Computed values

crystal; space group; system; functional; result; expt.
MgCu2-type SrAl2; Fd-3m; -; DFT (PBE); V/N 23.7 A^3/atom; -
Ta5O8Cl7; Cmmm; -; r2SCAN meta-GGA; net spin moment 0.00 μB per atom; -
MnNi4P; P3m1; -; the learned potential PET-OMATPES; E(lowest other structure found) − E(crystal) from an ML potential at its own optimized geometries -69 meV per atom; -
FeAs2O7; C2; -; r2SCAN+U; formation enthalpy -1.27 eV per atom; -
disodium diselenide; P63/mmc; -; HSEsol; V/N 24.8 A^3/atom; -
Tl4GeTe4; P21; no spin; r2SCAN+rVV10; V/N 34.5 A^3/atom; -
LiAuS; Fddd; -; r2SCAN meta-GGA; V/N 19.1 A^3/atom; volume 18.69 Å³/atom (153 K, diffraction)
NiCr2TiO6; R3; -; r2SCAN+U; "largest atomic magnetic moment 2.47 μ_B; Js 0.47 T; energy of the lowest non-ferromagnetic order relative to the ferromagnetic state -23 meV per magnetic atom"; -
NaCuF4; C2/m; -; r2SCAN meta-GGA; "density ρ 3.59 g/cm³; atomisation energy per atom 3.52 eV per atom"; -
Ba6PbGe2; P-62m; -; r2SCAN+rVV10; V/N 40.1 A^3/atom; -
MgPtAl; Fddd; no spin; DFT (PBE); formation enthalpy -0.74 eV per atom; -
Ni2B6O11; C2; -; r2SCAN+U; calculated electronic band gap 3.49 eV; -
Bi2SeS2; P-3m1; -; r2SCANh; formation enthalpy -0.38 eV per atom; -
Rb2NaAuF6; Fm-3m; -; r2SCAN meta-GGA; formation enthalpy -2.30 eV per atom; -
SrCO3; P212121; -; r2SCAN meta-GGA; "density ρ 3.48 g/cm³; formation energy ΔEcp relative to the most competing phases 50 meV per atom; atomisation energy per atom 6.00 eV per atom"; SrCO3 (strontianite, Pnma): density 3.7 g/cm³
Lu2FeP2; Pn-3m; -; DFT (PBE); net spin moment 0.40 μB per atom; -